Computed values

When the Y2CuSe(100) surface (No. 63) (11.6 Å thick film) is calculated with LDA, the density of states within about 0.2 eV of the Fermi level is 0.790 states/eV per atom.
When the neutral V_C defect (site 1 of 3) in Hf8C5N3 (No. 166) (pure-element reservoirs, 32-atom supercell) is calculated with PET-OMAD-S (machine-learned potential), the formation energy is 1.99 eV.
We ran rVV10 on the neutral V_Se defect (site 1 of 5) in NbW3Se5Te3 (No. 8) (pure-element reservoirs, 24-atom supercell) (remark: doubtful: it relaxed to a cell whose proportions differ from the given one's by over 8%) and found that its formation energy is 3.10 eV.
We ran HISS on the TiMnIrGe(110) surface (No. 216) (8.4 Å thick film) and found that its largest spin moment on one atom is 4.276 μB.
When the GaAlP2(100) surface (No. 12) (6.4 Å thick film) is calculated with HSE06, the surface energy is 0.68 J/m2.
When a slab cut parallel to the (100) plane of CaPd4In2 (thickness ≈ 12 Å, indices referred to the ordered cell) is calculated with HSE06, the work function is 3.47 eV.
We ran HSE06 on the ScHfAg(010) surface (No. 62) (9.5 Å thick film) (remark: doubtful: it includes the strain energy of another functional's geometry) and found that its surface energy is 1.53 J/m2.
We ran r2SCAN+D3(BJ) on KRuOCl4 (No. 12) and found that its magnetic moment is 0.14 μB/atom.
When the O_N defect (site 2 of 2) in Ga7N2P2As3 (No. 1) (1/4 substitution) is calculated with HSE06, the computed widest gap near the Fermi level is 1.046 eV and the computed gap between filled and empty levels is 0.000 eV.
When the Pt_Co defect (next to 6 Fe and 2 Mn) in MnFe5Co6 (No. 12) (1/12 substitution) is calculated with PBEsol, the density of states within about 0.4 eV of the Fermi level is 0.809 states/eV per atom, the spin polarisation near the Fermi level is -52.77 %, the net spin moment of the cell is 53.39 μB and the largest spin moment on one atom is 3.072 μB.
When the (001) surface of LuSn2 (Cmcm) (6.4 Å film) is calculated with r2SCAN, the density of states within about 0.2 eV of the Fermi level is 0.715 states/eV per atom.
When the neutral Ta_Ni defect in Ta2V3Ni (No. 166) (pure-element reservoirs, 24-atom supercell) is calculated with PBEsol, the formation energy is 0.76 eV.
When the neutral Rh_Ni defect in LaNiRhSn2 (No. 129) (pure-element reservoirs, 30-atom supercell) is calculated with r2SCAN+rVV10 (remark: doubtful: it includes the strain energy of another functional's geometry), the formation energy is -0.54 eV.
When NaHF2 (No. 58) is calculated with BLYP (remark: doubtful: it includes the strain energy of another functional's geometry), the formation energy is -2.28 eV/atom. Experiment gives NaHF2 (R-3m) a formation enthalpy of -920.5 kJ/mol (298.15 K, evaluated thermochemical table).
We ran r2SCAN on the NiSb2(001) surface (No. 205) (12.4 Å thick film) and found that its density of states within about 0.2 eV of the Fermi level is 0.361 states/eV per atom.
We ran MACE-MPA-0 (machine-learned potential) on ZrTi4Co (P4/mmm) and found that its bulk modulus is 129 GPa.